First-principles data

CsRbNa2S2 [P4mm] was studied in SG4, where its volume equals 28.6 Å³ per atom.
HfTiAg [P4/nmm, no. 129] was studied in r²SCAN, where its volume equals 18.7 Å³ per atom.
Within r²SCAN, rhombohedral KNbO$_3$ [R3m, no. 160] is found to have a volume of 13.0 Å³ per atom. In the lab, KNbO3 (P4mm) shows a volume of 12.98 Å³/atom (diffraction).
HgZnSi$_2$P$_4$ [I$\bar{4}$, no. 82] was studied in r2SCAN+D3(BJ), where its volume equals 19.7 Å³ per atom.
Within r²SCAN, Lu$_3$Si$_2$N$_3$O$_4$ [I$\bar{4}$m2, no. 119] is found to have a volume of 10.1 Å³ per atom.
WCdAl$_2$ [I4/mmm, no. 139] was studied in HSE, where its volume equals 16.2 Å³ per atom.
Within r²SCAN, In$_2$Ga$_3$As$_2$Sb$_3$ [R3m, no. 160] (-1% biaxial strain parallel to (10$\bar{1}$0)) is found to have a volume of 28.5 Å³ per atom.
Within B3LYP, ZnTlAlSe$_3$Te [P1, no. 1] (-0.5% biaxial strain parallel to (001)) is found to have a volume of 29.6 Å³ per atom.
BaBeSbH [P3m1, no. 156] was studied in GGA-PBEsol, where its volume equals 20.5 Å³ per atom.
Within DFT-LDA, Sn$_5$SSe$_3$Te [R3m, no. 160] is found to have a volume of 26.1 Å³ per atom.
Within BEEF-vdW, RuCu$_3$ [Cmmm, no. 65] is found to have a volume of 12.8 Å³ per atom.
SnGe [C2/m] was studied in r²SCAN, where its volume equals 28.7 Å³ per atom.
AgLi2AsS4 [I-42m] was studied in PET-OMAD-S (machine-learned potential), where its volume equals 20.3 Å³ per atom.
Ga3In2Bi5 [I-4m2] was studied in optB88-vdW, where its volume equals 35.9 Å³ per atom.
Ba2ZnCu [P4/mmm] was studied in r2SCAN+D3(BJ), where its volume equals 31.6 Å³ per atom.
Within r2SCAN+rVV10, Ni$_2$CuAl$_3$ [Cmmm, no. 65] is found to have a volume of 12.0 Å³ per atom.